First-principles data

compound	space group	system	functional	remark	result	measured
niobium diselenide (NbSe$_2$)	-	2D sheet, -1.2% biaxial strain in its plane	DFT (PBEsol)	-	density of states within about 0.2 eV of the Fermi level 0.863 states/eV per atom; energy relative to the unstrained cell 4.383 meV/atom; mean in-plane stress, positive in tension -1.567 N/m	-
NaAg$_4$Sb$_2$	R$\bar{3}$m	+3% uniaxial strain along [1-100]	PET-OMat-S (machine-learned potential)	-	volume 23.5 Å³ per atom	-
Bi$_2$Te$_2$Se	R3m	-0.8% uniaxial strain along [1-100]	PBE+D3(BJ)	-	volume 31.6 Å³ per atom	-
Li$_2$AgPd	Fm$\bar{3}$m	-	PET-MAD-S 1.6 (machine-learned potential)	-	shear modulus (Hill average) 21.43 GPa; Young's modulus (Hill average) 57.69 GPa; elastic constant C11 73.75 GPa; elastic constant C12 56.96 GPa; elastic constant C44 39.34 GPa; Poisson's ratio (Hill average) 0.346	-
barium disilicide (BaSi$_2$)	P6/mmm	-	PBE+D3(BJ)	-	bulk modulus 55 GPa	BaSi2 (Pnma): bulk modulus = 27.9 GPa
Cu$_2$ScAlO$_4$	C2/m	-0.5% uniaxial strain along [010]	PET-OMat-S+D3(BJ) (machine-learned potential)	-	volume 11.3 Å³ per atom	-
Ta3NbO10	Pmm2	-	DFT (PBE)	-	formation energy -2.77 eV per atom	-
Ca$_3$TiCBi$_2$	P$\bar{6}$m2	-	DFT (PBEsol)	-	density of states within about 0.4 eV of the Fermi level 0.702 states/eV per atom	-
TiSi$_2$O$_6$	C2	-	r2SCAN0	-	calculated band gap 7.28 eV	-
silver chromium disulfide (AgCrS$_2$)	C2/m	-1.2% biaxial strain in the (001) plane	AM05	-	largest spin moment on one atom 2.502 μB	unstrained AgCrS2 (R3m): ordered moment = 2.66 μB (for Cr, 1.5 K, neutron powder diffraction)
CdHgSnS4	I-4	-	PET-OMat-S (machine-learned potential)	without LO-TO splitting	highest zone-center phonon 325 cm⁻¹	-
pyrophanite (MnTiO3)	R-3	-	DFT-LDA	not the ground state	largest spin moment on one atom 3.922 μB	ordered moment = 4.6 μB (for Mn, neutron diffraction)
Sr$_2$HgB$_2$O$_6$	R$\bar{3}$m	-1% biaxial strain in the (0001) plane	PET-OMAD-S+D3(BJ) (machine-learned potential)	-	energy relative to the unstrained cell 2.048 meV/atom; mean in-plane stress, positive in tension -2.680 GPa	-
ordered Ga$_{0.25}$Al$_{0.75}$Sb	I2$_1$2$_1$2$_1$	-	DFT-LDA	-	density 4.635 g/cm³; mean distance to the nearest neighbour 2.642 Å; lattice constant a 6.114 Å; lattice constant b 6.114 Å; lattice constant c 24.45 Å	-
TiGeSi$_2$O$_8$	P3m1	on the lattice of ZrGeSi2O8	DFT (r2SCAN)	-	calculated band gap 4.43 eV	-
Cr2CGe MAX phase	P63/mmc	-	DFT (r2SCAN)	-	lattice constant a 2.924 Å; lattice constant c 11.91 Å; density 7.101 g/cm³; mean distance to the nearest neighbour 2.126 Å	a = 2.954, c = 12.08 Å (MAX phase), density = 6.88 g/cm³ (theoretical density from lattice parameters)